{"compound": "TiPt6Pd", "space_group": "P4/mmm", "system": "+2% biaxial strain in the (001) plane, other dimensions held", "method": "MACE-MPA-0 (machine-learned potential)", "lowest q = 0 optical phonon frequency ν_opt (minus sign if imaginary) [1/cm]": 74.21}
{"compound": "CaKO4RbSn", "space_group": "P2/m, monoclinic", "method": "r2SCAN", "static dielectric constant κ": 10.6}
{"compound": "C40 VSi2", "space_group": "P6222", "method": "PBEsol+DMFT", "max. long-lived d moment (PM state) [μB]": 0.207, "largest instantaneous d-shell magnetic moment [μB]": 1.832, "quasiparticle mass renormalisation": 1.220}
{"compound": "C15 Co2La", "space_group": "Fd-3m, cubic", "method": "PBEsol", "volume per atom [Å³ per atom]": 15.1}
{"compound": "La3CuN3", "space_group": "P4/mmm", "method": "HSEsol", "calculated bandgap [eV]": 0.00}
{"compound": "B4N5Sc", "space_group": "I-4m2, tetragonal", "method": "SG4", "E_form [eV atom⁻¹]": -0.96}
{"compound": "Mo3S7SnTe", "space_group": "P3m1, trigonal", "method": "r2SCAN+D3(BJ)", "lowest q = 0 optical phonon frequency ν_opt (minus sign if imaginary) [1/cm]": 16.12}
{"compound": "beta-GaS", "space_group": "P63/mmc", "system": "started as P63/mmc", "experiment": "smallest direct gap = 3.05 eV (hexagonal)", "method": "DD-RSH-CAM", "calculated direct gap Eg,dir [eV]": 3.107}
{"compound": "GeInY2", "space_group": "Amm2, orthorhombic", "system": "fixed La2InGe cell", "method": "r2SCAN+SOC", "D(E) averaged from about 0.2 eV below to about 0.2 eV above EF [states/eV per atom]": 0.676, "avg. Fermi velocity vF [10⁵ m/s]": 3.732}
{"compound": "HgSnYb", "space_group": "P6_3mc, hexagonal", "system": "biaxial ε∥ = +2%, (0001) plane", "method": "r2SCAN+SOC", "strain energy Es [meV per atom]": 8.584, "mean in-plane stress (negative in compression) [GPa]": 2.467}
{"compound": "Ca2AgAs", "space_group": "Fm-3m", "method": "MACE-MPA-0 (machine-learned potential)", "remark": "without LO-TO splitting", "highest phonon wavenumber at q = 0 (without LO–TO splitting) [1/cm]": 166}
{"compound": "hexagonal cadmium selenide", "method": "LDA", "lowest q = 0 optical phonon frequency ν_opt (minus sign if imaginary) [1/cm]": 32.79}
{"compound": "MgZn2S2Te", "space_group": "P3m1", "method": "M06-HF", "calculated bandgap [eV]": 6.53}
{"compound": "chalcopyrite CuInSe2", "space_group": "I-42d", "system": "at 4 GPa", "experiment": "CuInSe2 (I-42d) at ambient pressure: volume = 24.26 Å³/atom (diffraction)", "method": "r2SCAN", "volume per atom [Å³ per atom]": 23.2}
{"compound": "PdSc2Zn", "space_group": "P4/mmm, tetragonal", "method": "SOGGA11", "volume per atom [Å³ per atom]": 19.3}
{"compound": "HfMnRuTi", "space_group": "P4mm, tetragonal", "method": "PET-OMat-S (machine-learned potential)", "bulk modulus [GPa]": 177}